DFT results

rhombohedral VAlO3 (R-3) by r²SCAN+U -> largest atomic moment 1.49 μB, magnetisation 0.00 T
tetragonal ReF5 (I4/m) by DFT (r2SCAN) -> largest atomic moment 0.84 μB, magnetisation 0.00 T, lead of parallel spins over the best other order -67 meV per magnetic atom
triclinic Eu2HBO5 (P1) by DFT (r2SCAN) (remark: the magnetic order is undecided) -> largest atomic moment 5.97 μB, magnetisation 1.32 T, lead of parallel spins over the best other order 0.0 meV per magnetic atom
triclinic MoMn2F7 (P-1) by r²SCAN+U -> largest atomic moment 4.08 μB, magnetisation 0.00 T, lead of parallel spins over the best other order -12 meV per magnetic atom
AlMnCu2 Heusler alloy by DFT (r2SCAN) -> largest atomic moment 3.73 μB, magnetisation 0.86 T, size of the spin polarisation at Fermi level 9 %, lead of parallel spins over the best other order 96 meV per magnetic atom [expt.: ordered moment 3.7 μB (for Mn, 77 K, neutron diffraction), saturation magnetisation 0.912 T (0 K)]
Nd2FeAlO6 (P21/m) by r²SCAN+U (remark: 4f moments left out) -> largest atomic moment 3.94 μB, magnetisation 0.00 T, lead of parallel spins over the best other order -97 meV per magnetic atom
rhombohedral W9Ce2O27 (R-3) by DFT (r2SCAN) (remark: the magnetic order is undecided) -> largest atomic moment 0.90 μB, magnetisation 0.04 T, size of the spin polarisation at Fermi level 4 %, lead of parallel spins over the best other order 2 meV per magnetic atom
orthorhombic CrW3B2 (Fmm2) by DFT (r2SCAN) -> largest atomic moment 1.64 μB, magnetisation 0.27 T, size of the spin polarisation at Fermi level 43 %, lead of parallel spins over the best other order 15 meV per magnetic atom
NaMnGe (P4/nmm) by DFT (r2SCAN) -> largest atomic moment 3.91 μB, magnetisation 0.70 T, size of the spin polarisation at Fermi level 12 %, lead of parallel spins over the best other order 16.3 meV per magnetic atom
triclinic Fe3RbO5 (P-1) by DFT (r2SCAN) -> largest atomic moment 3.88 μB, magnetisation 0.00 T, lead of parallel spins over the best other order -108 meV per magnetic atom
monoclinic ZnCoSe2O6 (C2) by DFT (r2SCAN) -> largest atomic moment 2.45 μB, magnetisation 0.00 T, lead of parallel spins over the best other order -24 meV per magnetic atom
monoclinic VO (Cm) by r²SCAN+U -> largest atomic moment 2.16 μB, magnetisation 0.00 T, lead of parallel spins over the best other order -429 meV per magnetic atom